At the DFT-PBE level, Na₃Cl₂I (P-3m1, no. 164) shows a θD from the mean sound velocity of 226.4 K.

At the DFT-PBEsol level, the clinoenstatite-type MgGeO₃ (001) surface (thickness t = 7.6 Å) shows a mean NN distance of 1.788 angstrom, a height difference between the highest and lowest nuclei in the film of 6.406 angstrom and a shortest nearest-neighbor distance of 1.683 angstrom.

In experiments on TiO2 (rutile, P42/mnm), the electron affinity is 4 eV (single crystal, vacuum-reduced n-type, derived using Au work function 4.9 eV, Au Schottky barrier height). At the DFT-PBE level, the (100) surface of rutile TiO2 (P42/mnm) (9.3 Å film) shows an electron affinity (EA) of 5.3 eV.

At the optB88-vdW level, the MgZrRuIn (110) surface (P4mm, no. 99) (thickness t = 11.6 Å) shows a density of states within about 0.2 eV of the Fermi energy of 0.706 states/eV per atom.

At the HSE06+D3(BJ) level, the (010) surface of Ga3AsSb2 (Imm2) (19.0 Å film) shows an ionization potential of 4.9 eV.

According to DFT (LDA), the (11-20) surface of KScO2 (R-3m) (4.8 Å film) has an ionization potential of 3.9 eV.

At the DFT (r2SCAN) level, the In₂NAs (11-20) surface (R3m, no. 160) (thickness t = 5.8 Å) shows an electron affinity (EA) of 4.6 eV.

According to PET-MAD-S 1.6 (machine-learned potential), HfTaNbC₃ (Imm2, no. 44) has a frequency of the lowest Γ-point optical mode (negative values denote imaginary frequencies) of 114.8 cm⁻¹.

At the r2SCAN+D3(BJ) level, neutral Va_Si (5-fold site) in LaIrSi₃ (I4mm, no. 107) (45-atom supercell, referenced to the pure elements) shows an energy of formation of 2.1 eV.

At the MACE-MPA-0+D3(BJ) (machine-learned potential) level, Ba₂Sr₂Hf₃ZrO₁₂ (P-1, no. 2) shows an isotropic shear modulus μ (Hill approximation) of 89.01 GPa, a VRH Young's modulus of 224.8 GPa, a maximum zone-centre phonon frequency ω_max of the modelled cell of 782.3 cm⁻¹, an E_mix (ref. BaSrHf₂O₆ and BaSrZr₂O₆, both Cmcm) of 0.883 meV/atom, a Poisson's ratio νH in the Hill approximation of 0.263 and a longitudinal wave speed cL in a polycrystal of 6.129 km/s.

According to DFT (LDA), WSSe (P-3m1, no. 164) has a mean atomic volume of 18 Å³/atom.

At the DFT (LDA) level, neutral Hfᵢ in Hf₂SSe₃ (P3m1, no. 156) (24 atoms/cell) shows a calculated gap between the highest occupied and lowest unoccupied levels of 0.000 eV.

According to DFT-PBEsol, neutral Oᵢ in L10 NiFe (32-atom supercell, Fe-rich conditions) has an energy of formation of 0.4 eV.

According to DFT-PBEsol, Pb₃Si₃N₈ (C2, no. 5) has a mean atomic volume of 13 Å³/atom.

At the DFT (r2SCAN) level, MgZnO₂ (R-3m, no. 166) shows a ΔHf of -2.3 eV atom⁻¹.

According to r2SCAN+D4, the CaIn₂P₂ (11-20) surface (P6₃/mmc, no. 194) (thickness t = 8.0 Å) has an electron affinity (EA) of 3.5 eV.

As measured, In2O3 (Ia-3) has an ionisation energy of 8.15 eV. At the DFT-PBEsol level, the rh-In₂O₃ (0001) surface (thickness t = 9.7 Å) shows an ionization potential of 6.5 eV.

At the PBE+D3(BJ) level, a two-dimensional (2D) nanosheet of In₃TeSeS (Cm, no. 8) (1-layer) shows an ionization potential of 5.8 eV.

According to PBE+D3, a sheet of Bi2Sb2Se3STe2 (Pm) (1 layer) (remark: doubtful) has a mh* (harmonic average over directions) of 0.653 m_0.

Experimentally, Ag (Fm-3m) has a band gap of 0 eV (a metal, no gap). At the DFT-PBE level, Ag (R-3m) shows a calculated band gap Eg of 0.0 eV.

Measurements on VPt2 (Immm) find a = 2.724 Å (X-ray powder diffraction, on the paper's own axes). At the DFT-PBE level, MoPt2-type VPt2 (Immm) shows a unit cell dimension a of 2.743 angstrom, a unit-cell parameter b of 3.819 angstrom, a c-axis length of 8.416 angstrom, a theoretical density of 16.62 g/cc, a mean NN distance of 2.703 angstrom and a shortest nearest-neighbor distance of 2.700 angstrom.

At the DFT (r2SCAN) level, Bi substituting for Pb in a sheet of PbFI (under +1.5% of biaxial strain in its plane, 1 in 8) (remark: doubtful: it includes the strain energy of another functional's geometry) shows a substitutional energy of 1.8 eV.

Measurements on GaP (F-43m) find an electron affinity of 4 eV (300 K). According to PBE0@PBE, the GaP (11-20) surface (R-3m, no. 166) (thickness t = 3.9 Å) has an electron affinity (EA) of 3.7 eV.

In experiments on undoped SiO2 (amorphous, fused silica), the band gap is 9.0 eV (298 K). According to LAK, B_Si in alpha-cristobalite SiO₂ (P4₁2₁2, no. 92) (B doping level: 25%) has a calculated largest energy gap near the Fermi level of 5.833 eV and a calculated gap between the highest occupied and lowest unoccupied levels of 0.000 eV.

According to PBE+D3(BJ), a sheet of skippenite (Bi2Se2Te) (R-3m) (2 layers) has a cleavage energy Ecl of 0.4 J m-2.

According to PBEsol+D3(BJ), AlGaP₂ (P-4m2, no. 115) has a maximum zone-centre phonon frequency ω_max of the modelled cell of 450.2 cm⁻¹ and an E_mix (ref. GaP and AlP, both F-43m) of 4.392 meV/atom.

According to PET-OMAD-S (machine-learned potential), InGaSbBi (R3m, no. 160) has a mean atomic volume of 33 Å³/atom.

According to DFT-PBE, the Mn₂CoNi (110) surface (P4/mmm, no. 123) (thickness t = 8.1 Å) has a density of states within about 0.2 eV of the Fermi energy of 1.089 states/eV per atom, a spin polarization P close to the Fermi level of 34.13 % and a maximum local spin moment of 3.541 μB.

According to DFT (r2SCAN), N substituting for O (4-fold site) in SnSiO4 (P-421m) (12.5% N) has a total magnetization of the cell of 1 μB and a maximum local spin moment of 0.574 μB.

At the PBE0@PBE level, neutral Ga_Al (site 2 of 2) in In₂GaAl₂As₅ (Cm, no. 8) (30 atoms/cell) shows a calculated largest energy gap near the Fermi level of 1.523 eV and a calculated gap between the highest occupied and lowest unoccupied levels of 1.523 eV.

According to Stillinger-Weber (force field), Cd4Te3S (P-43m) has a mean atomic volume of 32 Å³/atom.

According to DFT-PBEsol, neutral Pt_Ni (site 3 of 3) in Ni₃PtSi₄ (Pm, no. 6) (32-atom supercell, referenced to the pure elements) has an energy of formation of -0.2 eV.